First-principles data

TiGa5Y3O14 [P321] / DFT (r2SCAN) / gap slope with pressure: 12.5 meV/GPa / theoretical gap slope with log volume: -1.93 eV / theoretical least direct gap slope with log volume: -1.93 eV / hydrostatic bulk modulus: 155 GPa
Ca2SrAs2 [P-3m1] / r²SCAN+rVV10 / gap slope with pressure: -35.0 meV/GPa / theoretical gap slope with log volume: 1.40 eV / hydrostatic bulk modulus: 40.1 GPa
potassium cyanamide (K2CN2) [C2/m] / DFT (r2SCAN) / gap slope with pressure: 158 meV/GPa / theoretical gap slope with log volume: -5.36 eV / theoretical least direct gap slope with log volume: -5.36 eV / hydrostatic bulk modulus: 33.9 GPa
Ba2Ir3O8 [C2/m] / DFT (r2SCAN) / gap slope with pressure: 7.2 meV/GPa / theoretical gap slope with log volume: -0.79 eV / theoretical least direct gap slope with log volume: -0.79 eV / log moment slope with log volume: 0.60 / hydrostatic bulk modulus: 111 GPa
BaO [Pm-3n] / r²SCAN+rVV10 / gap slope with pressure: -63.3 meV/GPa / theoretical gap slope with log volume: 2.85 eV / theoretical least direct gap slope with log volume: 2.85 eV / hydrostatic bulk modulus: 45.1 GPa [expt.: BaO (rock salt, Fm-3m): bulk modulus 75.4 GPa (298 K, adiabatic, Hill average of single-crystal constants, ultrasonic pulse)]
cobalt phosphosulfide (CoPS) [Pmn2_1] / DFT (r2SCAN) / gap slope with pressure: 4.8 meV/GPa / theoretical gap slope with log volume: -0.75 eV / theoretical least direct gap slope with log volume: -0.08 eV / hydrostatic bulk modulus: 158 GPa
AlZn2CuTe4 [I-42m] / r²SCAN+rVV10 / gap slope with pressure: 98.6 meV/GPa / theoretical gap slope with log volume: -5.46 eV / theoretical least direct gap slope with log volume: -5.46 eV / hydrostatic bulk modulus: 55.4 GPa
erbium tantalate (ErTaO4) [C2/c] / DFT (r2SCAN) (remark: 4f levels left out) / gap slope with pressure: 1.7 meV/GPa / theoretical gap slope with log volume: -0.29 eV / theoretical least direct gap slope with log volume: 0.85 eV / hydrostatic bulk modulus: 171 GPa
NdBa2SbO6 [Fm-3m] / DFT (r2SCAN) (remark: 4f levels left out) / gap slope with pressure: 81.4 meV/GPa / theoretical gap slope with log volume: -11.2 eV / theoretical least direct gap slope with log volume: -11.2 eV / hydrostatic bulk modulus: 137 GPa
TiPN3 [C2/c] / DFT (r2SCAN) / gap slope with pressure: 4.9 meV/GPa / theoretical gap slope with log volume: -1.13 eV / hydrostatic bulk modulus: 231 GPa
C5H11O6P [P-1] / r²SCAN+rVV10 / gap slope with pressure: 83.7 meV/GPa / theoretical gap slope with log volume: -1.03 eV / theoretical least direct gap slope with log volume: -1.25 eV / hydrostatic bulk modulus: 12.3 GPa
CuAsF7 [Imma] / DFT (r2SCAN) / gap slope with pressure: -6.8 meV/GPa / theoretical gap slope with log volume: 0.07 eV / theoretical least direct gap slope with log volume: 0.17 eV / log moment slope with log volume: -0.02 / hydrostatic bulk modulus: 9.9 GPa
barium hexafluorogermanate (BaGeF6) [R-3m] / DFT (r2SCAN) / gap slope with pressure: 59.2 meV/GPa / theoretical gap slope with log volume: -3.53 eV / theoretical least direct gap slope with log volume: -3.53 eV / hydrostatic bulk modulus: 59.7 GPa
K2CoCr4O14·2H2O [P-1] / r²SCAN+U / gap slope with pressure: -40.1 meV/GPa / theoretical gap slope with log volume: 1.03 eV / theoretical least direct gap slope with log volume: 0.96 eV / log moment slope with log volume: -0.04 / hydrostatic bulk modulus: 25.6 GPa
SnOF2 [P2_1] / DFT (r2SCAN) / gap slope with pressure: 26.2 meV/GPa / theoretical gap slope with log volume: -2.11 eV / theoretical least direct gap slope with log volume: -2.32 eV / hydrostatic bulk modulus: 80.4 GPa
GeOSe [P2_1/c] / r²SCAN+rVV10 / gap slope with pressure: -205 meV/GPa / theoretical gap slope with log volume: 2.87 eV / theoretical least direct gap slope with log volume: 3.47 eV / hydrostatic bulk modulus: 14.0 GPa
GdNaCl4 [P-1] / r²SCAN+rVV10 / gap slope with pressure: 15.5 meV/GPa / theoretical gap slope with log volume: -0.37 eV / theoretical least direct gap slope with log volume: -0.37 eV / log moment slope with log volume: 0.00 / hydrostatic bulk modulus: 24.1 GPa
Al3AgAs2Te2 [P-4m2] / r²SCAN+rVV10 / gap slope with pressure: -35.7 meV/GPa / theoretical gap slope with log volume: 2.22 eV / theoretical least direct gap slope with log volume: 1.90 eV / hydrostatic bulk modulus: 62.2 GPa
C6H18Cl4P2Si [P2_1/c] / r²SCAN+rVV10 / gap slope with pressure: 104 meV/GPa / theoretical gap slope with log volume: -1.24 eV / theoretical least direct gap slope with log volume: -1.35 eV / hydrostatic bulk modulus: 12.0 GPa
Ba2CuAs2O8 [P-1] / DFT (r2SCAN) / gap slope with pressure: 4.2 meV/GPa / theoretical gap slope with log volume: -0.23 eV / theoretical least direct gap slope with log volume: -0.26 eV / log moment slope with log volume: 0.02 / hydrostatic bulk modulus: 54.0 GPa
aluminum selenide (Al2Se3) [Cc] / DFT (r2SCAN) / gap slope with pressure: 76.9 meV/GPa / theoretical gap slope with log volume: -2.46 eV / theoretical least direct gap slope with log volume: -2.23 eV / hydrostatic bulk modulus: 32.1 GPa
SnCa3H2 [Cmcm] / DFT (r2SCAN) / gap slope with pressure: -11.6 meV/GPa / theoretical gap slope with log volume: 0.44 eV / theoretical least direct gap slope with log volume: 0.44 eV / hydrostatic bulk modulus: 37.6 GPa
C6H8F5NS [P-1] / r²SCAN+rVV10 / gap slope with pressure: -47.5 meV/GPa / theoretical gap slope with log volume: 0.65 eV / theoretical least direct gap slope with log volume: 0.66 eV / hydrostatic bulk modulus: 13.6 GPa
cubic ytterbium oxide / DFT (r2SCAN) / gap slope with pressure: 0.5 meV/GPa / theoretical gap slope with log volume: -0.08 eV / theoretical least direct gap slope with log volume: -0.26 eV / log moment slope with log volume: -0.03 / hydrostatic bulk modulus: 156 GPa [expt.: bulk modulus 155 GPa (polycrystal, compiled measured moduli)]
Co4B6O13 [I-43m] / r²SCAN+U / gap slope with pressure: -8.5 meV/GPa / theoretical gap slope with log volume: 1.68 eV / theoretical least direct gap slope with log volume: 1.45 eV / log moment slope with log volume: 0.09 / hydrostatic bulk modulus: 197 GPa
AlIrNiTi [F-43m] / DFT (r2SCAN) / gap slope with pressure: -1.2 meV/GPa / theoretical gap slope with log volume: 0.24 eV / theoretical least direct gap slope with log volume: 0.27 eV / log moment slope with log volume: 0.84 / hydrostatic bulk modulus: 211 GPa
RhMgBa2O6 [Fm-3m] / DFT (r2SCAN) / gap slope with pressure: 4.8 meV/GPa / theoretical gap slope with log volume: -0.62 eV / theoretical least direct gap slope with log volume: -0.62 eV / log moment slope with log volume: 0.22 / hydrostatic bulk modulus: 130 GPa
AgCa3O4 [Cmmm] / DFT (r2SCAN) / gap slope with pressure: -3.6 meV/GPa / theoretical gap slope with log volume: 0.40 eV / theoretical least direct gap slope with log volume: -0.10 eV / log moment slope with log volume: 0.09 / hydrostatic bulk modulus: 111 GPa
C14H10CdN12S2 [P2_1/c] / r²SCAN+rVV10 / gap slope with pressure: -30.6 meV/GPa / theoretical gap slope with log volume: 0.42 eV / theoretical least direct gap slope with log volume: 0.15 eV / hydrostatic bulk modulus: 13.7 GPa
Cr2SrK2O8 [R-3m] / DFT (r2SCAN) / gap slope with pressure: -4.7 meV/GPa / theoretical gap slope with log volume: 0.21 eV / theoretical least direct gap slope with log volume: 0.06 eV / hydrostatic bulk modulus: 45.6 GPa
CrGeS3 [R-3] / r²SCAN+rVV10 / gap slope with pressure: 3.7 meV/GPa / theoretical gap slope with log volume: -0.12 eV / theoretical least direct gap slope with log volume: -0.28 eV / log moment slope with log volume: 0.16 / hydrostatic bulk modulus: 33.2 GPa
FeSr2O3Br [P4/nmm] / r²SCAN+U+rVV10 / gap slope with pressure: -0.1 meV/GPa / theoretical gap slope with log volume: 0.00 eV / theoretical least direct gap slope with log volume: -0.09 eV / log moment slope with log volume: 0.02 / hydrostatic bulk modulus: 45.1 GPa